Simulation summary

At the DFT (r2SCAN) level, ordered Sn0.3Si0.7 (space group I-4m2) shows an average volume per atom of 24 Å3/atom.
At the DFT (LDA) level, hexagonal zinc selenide shows an average volume per atom of 21 Å3/atom. As measured, it has a volume of 22.39 Å³/atom (diffraction).
At the PET-OMat-S (machine-learned potential) level, rock-salt scandium phosphide (space group Fm-3m) shows an average volume per atom of 19 Å3/atom. Experiment gives ScP (Fm-3m) a volume of 18.74 Å³/atom (diffraction).
At the DFT (PBEsol) level, NbZr3O8 (space group P-4m2) shows an average volume per atom of 11 Å3/atom.
According to r2SCAN+rVV10, InAlO3 (space group Imma) has an average volume per atom of 10 Å3/atom.
At the DFT (PBE) level, Lu2TaNbO8 (space group Immm) shows an average volume per atom of 13 Å3/atom.
According to PET-MAD-S 1.6 (machine-learned potential), PbC (space group P63/mmc) has an average volume per atom of 17 Å3/atom.
At the SCAN level, La2YTaO7 (space group Cmmm) (at 10 GPa) shows an average volume per atom of 14 Å3/atom.